According to MS2, O4STa2 (space group C2/m) (at 6 GPa) (remark: doubtful: so small a gap may close between the k-points) has a theoretical band gap of 0.05 eV.

At the GGA-PBE level, CdAg4Sb2 (space group R-3m) shows a volume of 22.3 Å³ per atom.

According to GGA-PBE, Cl6CsRbZr (space group F-43m) (ε = +1.6% along [110], all other strain components zero) has a theoretical smallest direct gap of 3.690 eV.

At the revPBE level, a two-dimensional crystal of GaInTe2 (remark: doubtful) shows an ionization potential of 5.13 eV.

According to GGA-PBEsol, zinc-blende GaN has a volume of 11.4 Å³ per atom. Experimentally, GaN (P63mc) has a volume of 11.52 Å³/atom (diffraction).

At the PBE+D3(BJ) level, GaIn3Se4 (space group Cm) shows a volume of 28.1 Å³ per atom.

At the GGA-PBEsol level, As2Mg3O2Sn2 (space group I4/mmm) (remark: without LO-TO splitting) shows a highest zone-center phonon frequency of 469 cm⁻¹.

At the PBE0@PBE level, a two-dimensional crystal of PtS3Se3Zr2 shows a theoretical smallest direct gap of 2.351 eV.

At the r²SCAN level, wolframite-type MgO4W (space group P2/c) (+0.8% isotropic strain within the (100) plane) (remark: doubtful) shows a hole mass (harmonic mean over directions) of 3.839 m_e.

At the PET-MAD-S 1.6 (machine-learned potential) level, HfSe5W (space group I4mm) (remark: without LO-TO splitting) shows a highest zone-center phonon frequency of 313 cm⁻¹.

At the GGA-PBEsol level, Ag2BaS2 (space group P-3m1) (+1.5% isotropic strain within the (10-10) plane) shows a volume of 23.4 Å³ per atom. In experiments on unstrained Ag2BaS2 (P-3m1), the volume is 23.97 Å³/atom (diffraction).

At the PET-OMat-S (machine-learned potential) level, Au4C3 (space group R-3m) (remark: doubtful: it relaxed to a cell whose proportions differ from the given one's by over 8%) shows a lowest optical phonon at the zone centre (negative if imaginary) of -63.72 cm⁻¹.